Calculated properties

- monoclinic V$_5$TiC$_4$N$_2$ (C2, #5): HSE03 calculated E$_{gap}$ 0.0 eV
- rhombohedral Ca-Pt-Cu compound CaPtCu$_2$ (R3m, #160), at the lattice parameters of CaNiCu$_2$: hybrid DFT (HSE06) calculated E$_{gap}$ 0.0 eV
- GaAlAs2 (Pmm2): hybrid DFT (HSE06) calculated E$_{gap}$ 2.0 eV
- cadmium telluride (CdTe): revM11 calculated E$_{gap}$ 5.4 eV; vs expt.: band gap = 1.45 eV (bulk)
- triclinic scandium gold oxide (Sc$_3$AuO$_6$) (P$\bar{1}$, #2): DFT-PBEsol calculated E$_{gap}$ 1.9 eV
- MgPb4S5 (Immm): PBE0 calculated E$_{gap}$ 1.5 eV
- orthorhombic indium aluminum telluride (InAlTe$_2$) (Pnma, #62): DFT (LDA) calculated E$_{gap}$ 0.0 eV
- cubic SiN$_2$ (Pa$\bar{3}$, #205): DFT (LDA) calculated E$_{gap}$ 5.3 eV
- trigonal titanium sulfide (Ti$_2$S) (P$\bar{3}$m1, #164), at the lattice parameters of Zr$_2$S: r²SCAN+SOC calculated E$_{gap}$ 0.0 eV; vs expt.: unstrained Ti2S (Pnnm): band gap = 0 eV (metallic, no gap)
- cubic BaSiF$_6$ (Fm$\bar{3}$m, #225): hybrid DFT (HSE06) calculated E$_{gap}$ 9.2 eV
- monoclinic MoGeO$_2$ (C2/m, #12), -1% (010) biaxial strain: PBEsol+DMFT calculated E$_{gap}$ 0.0 eV
- tetragonal In$_2$La$_4$CaSrN$_2$ (I4/mmm, #139): v2-sregTM calculated E$_{gap}$ 0.0 eV
- NaSr2O6I (Fm-3m): hybrid DFT (HSE06) calculated E$_{gap}$ 4.8 eV
- tetragonal hafnium nickel silicide (HfNi$_2$Si$_2$) (I4/mmm, #139): rev-vdW-DF2+SOC calculated E$_{gap}$ 0.0 eV
- orthorhombic cobalt nitride (Co$_2$N) (Pnnm, #58), +3.6% shear, axes [010] and [100]: HLE17 calculated E$_{gap}$ 0.0 eV
- cubic spinel Zn$_2$GeO$_4$ (Fd$\bar{3}$m, #227): vdW-DF3-opt2 calculated E$_{gap}$ 1.3 eV; vs expt.: Zn2GeO4 (R-3): band gap = 4.9 eV (300 K)
- BaCaIrGa (R3m): hybrid DFT (HSE06) calculated E$_{gap}$ 0.0 eV
- BaTe (Pm-3m), -0.5% biaxial strain in the (001) plane: hybrid DFT (HSE06) calculated E$_{gap}$ 1.5 eV
- CoMn7 (Fm-3m): HSE12 calculated E$_{gap}$ 0.0 eV
- AuLiCuPSe4 (I-4), +1.5% uniaxial strain along [001], other dimensions held: MGGAC calculated E$_{gap}$ 1.3 eV
- monoclinic gadolinium rubidium sodium sulfide (Gd$_3$RbNa$_2$S$_6$) (C2/m, #12): PBEsol+SOC calculated E$_{gap}$ 1.6 eV
- tetragonal Al$_2$CO (P$\bar{4}$m2, #115): TM calculated E$_{gap}$ 1.0 eV
- TaIrGe (F-43m), +0.8% biaxial strain in the (110) plane: DFT (r2SCAN) calculated E$_{gap}$ 1.2 eV; vs expt.: unstrained TaIrGe (cubic half-Heusler (LiAlSi-type), F-43m): band gap = 1.64 eV (ceramic, 300 K, UV-vis diffuse reflectance)
- triclinic LaSeO$_3$F (P$\bar{1}$, #2), [001] axis strained by -4.5%, remaining dimensions unchanged: evGW0@r²SCAN calculated E$_{gap}$ 7.2 eV